Within PBEsol, a SnHfS$_{4}$(110) slab (Imma) (10.2 Å film) is found to have a conduction band minimum below the vacuum level of 5.1 eV.
Within PBE, the (11-20) surface of Pb3GeSn2 (P3m1) (7.1 Å film) is found to have a surface formation energy of 0.2 J m-2.
Co$_{6}$NbTa (P4/mmm) was studied in LDA (remark: doubtful: it includes the strain energy of another functional's geometry), where its ΔE$_{f}$ equals -0.3 eV per atom.
demicheleite-(I) (BiSI) (Pnma) was studied in MACE-MPA-0+D3(BJ) (machine-learned potential), where its mean atomic volume equals 30 Å^3/atom. In the lab, it shows a volume of 29.62 Å³/atom (diffraction).
an O3-type CrNaS$_{2}$(11$\bar{2}$0) slab (5.3 Å film) was studied in r²SCAN, where its conduction band minimum below the vacuum level equals 3.9 eV.
Within PBEsol, the (010) surface of Pt2Mo-type VNi2 (Immm) (3.5 Å film) is found to have a surface formation energy of 3.2 J m-2.
MoTaS$_{4}$ (P$\bar{6}$m2) was studied in r2SCAN+rVV10, where its ΔE$_{f}$ equals -1.2 eV per atom.
SnZn$_{2}$Mg$_{2}$SiO$_{8}$ (Imm2) was studied in r2SCAN+D3(BJ)-ATM, where its ΔE$_{f}$ equals -2.3 eV per atom.
Within PBE, orthorhombic Pb3SSeTe (Imm2) is found to have a m$_{h}$* (harmonic average over directions) of 0.130 m0.
O substituting for F (1-fold site) in SnF4 (I4/mmm) (under +0.8% of biaxial strain in the (001) plane, 25% O) was studied in rev-vdW-DF2, where its total spin magnetic moment of the cell equals 1 μB.
AlIn3AsSb3 (R3m) was studied in PBEsol, where its crystallographic density D$_{x}$ equals 5.342 g/cm^3, its average nearest-neighbor distance equals 2.640 angstrom, its a-axis length equals 8.948 angstrom, its unit-cell parameter c equals 10.91 angstrom, its mean bond length at the Al site for 4-fold coordination equals 2.641 angstrom and its mean bond length at the In site for 4-fold coordination equals 2.771 angstrom.
A film, in (100) orientation, of TaPO$_{5}$ (about 10 Å thick (on the ordered crystal's own axes), with S for the outermost O) was studied in HSE06@PBE, where its conduction band minimum below the vacuum level equals 4.2 eV.
Within r²SCAN, C$_{N}^{×}$ in Ti$_{4}$C$_{3}$N (R$\bar{3}$m) (32-atom cell, from the pure elements) (remark: doubtful: it includes the strain energy of another functional's geometry) is found to have a formation energy of 1.9 eV.
Sn$_{Ge}^{×}$ in SnGe (Pmma) (32-atom cell, Ge-rich) was studied in SevenNet-l3i5 (machine-learned potential), where its formation energy equals 0.0 eV.
A sheet of HgSO4 (Pmn21) (2 layers) was studied in r2SCAN+rVV10, where its conduction band minimum below the vacuum level equals 4.9 eV.
Al$_{4}$SiO$_{8}$ (C2/m) was studied in PBEsol, where its a-axis length equals 11.78 angstrom, its b equals 2.865 angstrom, its unit-cell parameter c equals 9.053 angstrom, its crystallographic density D$_{x}$ equals 3.518 g/cm^3, its average nearest-neighbor distance equals 1.770 angstrom and its β angle of the conventional unit cell equals 125.4 degrees. When Al4SiO8 (mullite) is measured, the density is 3.05 g/cm³ (white fused mullite, 75.6% Al2O3).